First-principles data

AgHF2 (R-3m) by RPBE -> V/N 16.2 A^3/atom
wurtzite gallium phosphide by PBEsol -> V/N 20.5 A^3/atom [experimental value: GaP (F-43m): volume 20.24 Å³/atom (diffraction)]
beta-HfMo2O8 (C2/c) by PBEsol -> V/N 12.7 A^3/atom
Cd₂HgZnSe₄ (Cm) by PBEsol -> V/N 25.0 A^3/atom
IrCoSi₂ (P2₁), -2% uniaxial deformation along [100] by PBEsol -> V/N 11.9 A^3/atom
Na₅Cl₄Br (R3̄m), (0001)-plane biaxial strain: -0.75% by PBEsol -> V/N 22.5 A^3/atom
In₂GeSiO₇ (Cm), (001)-plane biaxial strain: -1% by PBEsol -> V/N 12.3 A^3/atom
RbBiRu₂O₆ (P4/mmm) by PBE -> V/N 12.5 A^3/atom
hexagonal boron nitride, (0001)-plane biaxial strain: -1.5% by rev-vdW-DF2 -> V/N 8.6 A^3/atom [experimental value: unstrained BN (P63/mmc): volume 9.04 Å³/atom (diffraction)]
Cd2Hg3ZnTe6 (P3m1), P3m1 order with 40% unlike pairs by Stillinger-Weber (force field) -> V/N 32.8 A^3/atom
In₂GaAl₂P₅ (R3m), +1.2% uniaxial deformation along [11̄00] by PBEsol -> V/N 22.4 A^3/atom
Ba₂SrTi₃O₉ (Pm), (001)-plane biaxial strain: +1.6% by rigid-ion Morse (force field) (remark: doubtful) -> V/N 12.8 A^3/atom
Pb₂SSe (Pmm2) by PET-OMAD-S (machine-learned potential) -> V/N 27.1 A^3/atom
Ag₃Ga₄ (I4/mmm) by r2SCAN -> V/N 17.4 A^3/atom
Cs2PtAuO6 (Fm-3m), at 10 GPa by PET-OMat-S (machine-learned potential) -> V/N 14.1 A^3/atom
tungsten dioxide (WO₂) (Pa3̄) by PET-OMAD-S (machine-learned potential) -> V/N 10.1 A^3/atom [experimental value: WO2 (P21/c): volume 11.09 Å³/atom (diffraction)]
LaY5Al2O12 (Cm) by PBEsol -> V/N 13.2 A^3/atom
W₂Ta₂Ge₃Si₅ (Pm) by SCAN -> V/N 14.4 A^3/atom
NaNiSi₂O₆ (C222) by PBE+U -> V/N 14.5 A^3/atom
LaRu₂Ge₂ (I4/mmm), (110)-plane biaxial strain: -2% by PBE -> V/N 18.8 A^3/atom
Ba₂TiNbO₆ (P4/mmm) by PBEsol -> V/N 13.0 A^3/atom
La₂Ag₄MgIn (P4/mmm) by PBE -> V/N 24.0 A^3/atom
CuScCl₂Br₂ (Cm) by PET-MAD-S 1.6+D3(BJ) (machine-learned potential) -> V/N 24.1 A^3/atom
Sc₄InN₅ (Immm), (010)-plane biaxial strain: -1.6% by LDA -> V/N 11.0 A^3/atom